DFT results

PdSn3O8 in Cmmm | HSE06 | E_f -1.30 eV per atom
CsKHgGeTe4 in C2/c | r2SCAN+rVV10 | E_f -0.63 eV per atom
Pt3Pb2S2 in R-3m | r2SCAN | E_f -0.41 eV per atom
La3IrO in Pnma | r2SCAN | E_f -1.63 eV per atom
CdGe6Te7 in Cm | r2SCAN+rVV10 | E_f -0.09 eV per atom
Ba16CuZn3Ga4N16 in Imm2 | optB86b-vdW | E_f -0.61 eV per atom
Ti3MoC3 in Cmcm | r2SCAN | E_f -0.76 eV per atom
GeV2O7 in C2/c | r2SCAN+U | E_f -2.14 eV per atom
HfIrAs in Pnma | r2SCAN+rVV10 | E_f -0.91 eV per atom
Nb4ZnGa9 in Cmmm | PBEsol | E_f -0.29 eV per atom
zinc-blende GaSb in F-43m | r2SCAN+rVV10 | E_f -0.20 eV per atom [experiment: formation enthalpy -41.9 kJ/mol]
Tc2OsC in P-6m2 | PBEsol | E_f -0.09 eV per atom
Rb3CuSiTe4 in P2_12_12_1 | r2SCAN | E_f -0.77 eV per atom
CoBe5 in F-43m | r2SCAN | E_f -0.14 eV per atom
CsRbInSb2 in Cmcm | r2SCAN+rVV10 | E_f -0.53 eV per atom
Cr2TiV2O10 in P2_1/c | r2SCAN+U | E_f -2.53 eV per atom
KNb3O8 in Cmcm | r2SCAN+rVV10 | E_f -2.88 eV per atom
Zn2InOF5 in Pmn2_1 | r2SCAN+rVV10 | E_f -2.48 eV per atom
BeSiP2 in P-4m2 | r2SCAN | E_f -0.44 eV per atom
PbSn2GeTe4 in Cm | r2SCAN+rVV10 | E_f -0.26 eV per atom
W3Ge in Pm-3n | r2SCAN | E_f 0.18 eV per atom
Hf2Te in Pnma | r2SCAN | E_f -0.49 eV per atom
Zr5C4N in R-3m | r2SCAN | E_f -1.22 eV per atom
CaYHf2N4 in Imma | r2SCAN | E_f -1.90 eV per atom